DFT results

MACE-MPA-0 (machine-learned potential) run on Ni2NCl (P-4m2, tetragonal) (remark: without LO-TO splitting) finished: top optical phonon = 413 cm⁻¹
PBEsol+SOC run on beta-Mg3As2 (P-3m1) finished: bulk modulus = 56 GPa
PBE0@PBE run on Al5GaP3As3 (P3m1, trigonal), biaxially strained by -2% in the (0001) plane finished: calculated smallest direct gap = 3.281 eV
r²SCAN run on MoW2Si6 (C222, orthorhombic), biaxially strained by +0.5% in the (001) plane finished: volume = 13 Å³ per atom
DFT-LDA run on stannous selenide, sheet (remark: without LO-TO splitting) finished: top optical phonon = 198 cm⁻¹
GGA-PBE run on SnPb2Se3 (P-3m1, trigonal), P = 4 GPa finished: change in volume = -7.023 %
r²SCAN run on ScInCu2O4 (P-3m1, trigonal) (remark: doubtful) finished: hole mass (harmonic mean over directions) = 3.210 m_e
SCAN run on L10 FePt (P4/mmm), +1.5% biaxial strain in the (001) plane finished: net moment = 1.8 μB per atom [experiment: unstrained FePt (P4/mmm): net moment = 1.7 μB/atom]
optB86b-vdW run on Zn3Mg2S4Se (R3m, rhombohedral) finished: volume = 22 Å³ per atom
GGA-PBEsol run on ZrHfBa2O6 (P4/mmm, tetragonal), biaxially strained by -0.8% in the (110) plane (remark: doubtful) finished: hole mass (harmonic mean over directions) = 1.200 m_e
GGA-PBE run on MnHoB3C (Pbam, orthorhombic) finished: lattice constant a = 5.746 Å, lattice constant b = 11.02 Å, lattice constant c = 3.459 Å
GGA-PBEsol run on MgCd3Hg3Te7 (R3m), +2% biaxial strain in the (0001) plane finished: energy relative to the unstrained cell = 5.804 meV/atom, mean in-plane stress, positive in tension = 1.384 GPa
GGA-PBE run on simple cubic Bi (Pm-3m) (remark: doubtful) finished: mean Fermi velocity = 16.41 10⁵ m/s
WC run on NiPtFe6 (P4/mmm, tetragonal), -1.5% uniaxial deformation along [100] finished: net moment = 2.1 μB per atom
r²SCAN run on VMo3S8 (Pmm2, orthorhombic), biaxially strained by +0.5% in the (010) plane finished: density of states within about 0.4 eV of the Fermi level = 0.228 states/eV per atom
SCAN run on TiZrSn2O6 (P4/mmm, tetragonal) (remark: doubtful: it includes the strain energy of another functional's geometry) finished: energy of formation = -2.5 eV per atom